[r2SCAN+SOC] IrRhZnGa in #216, (110) biaxial strain, ε = +1.5%: average volume per atom = 14 Å³ per atom
[r2SCAN] CsYS2 in #194: average volume per atom = 29 Å³ per atom
[r2SCAN] ilmenite cadmium metastannate in #148: average volume per atom = 13 Å³ per atom
[r2SCAN] Ca2CdNSb in #123: average volume per atom = 22 Å³ per atom
[HSE06] Gd5YAg4Al2 in #139: average volume per atom = 25 Å³ per atom
[PBEsol] Mg3V2O8 (magnesium orthovanadate) in #64: average volume per atom = 11 Å³ per atom
[PBEsol+D3] MgZnS2 in #122: average volume per atom = 20 Å³ per atom
[PBEsol] Y6C2NO3 in C2/m, at 2 GPa: average volume per atom = 14 Å³ per atom
[LAK] MgScNO in #123: average volume per atom = 11 Å³ per atom
[PBEsol] Hf3Sc3Ru4Ga2 in #139: average volume per atom = 17 Å³ per atom
[LDA] RbAuSeS2 in #15: average volume per atom = 25 Å³ per atom
[HSE06] In2Sb in #194: average volume per atom = 27 Å³ per atom
[PBEsol] Mg2Sb3As in #5: average volume per atom = 28 Å³ per atom
[PET-OMAD-S (machine-learned potential)] BaPt3O6 in #65: average volume per atom = 13 Å³ per atom
[r2SCAN] In4AlAs5 in I-4m2: average volume per atom = 27 Å³ per atom
[r2SCAN] B5PAsSb3 in #160: average volume per atom = 16 Å³ per atom
[HSE06] matlockite-type BaFBr: average volume per atom = 26 Å³ per atom; vs expt.: volume 25.20 Å³/atom (diffraction)
[LDA] PbAl2Si2O8 in #147: average volume per atom = 13 Å³ per atom
[rev-vdW-DF2] 2H-molybdenum(IV) telluride in #194, under 1 GPa pressure: average volume per atom = 25 Å³ per atom; vs expt.: MoTe2 (P63/mmc) at ambient pressure: volume 24.96 Å³/atom (diffraction)
[PET-MAD-S 1.6+D3(BJ) (machine-learned potential)] Au3NbTe4 in #215, (110) biaxial strain, ε = -2%: average volume per atom = 29 Å³ per atom
[r2SCAN+SOC] Ta8Al in #139, (001) biaxial strain, ε = -1%: average volume per atom = 18 Å³ per atom
[r2SCAN] In2TeS in #31, [001] axis strained uniaxially by +1%: average volume per atom = 30 Å³ per atom
[r2SCAN-L] antiperovskite Li3TeH: average volume per atom = 14 Å³ per atom
[r2SCAN+SOC] YZn2Ga2 in #139, under 3 GPa pressure: average volume per atom = 17 Å³ per atom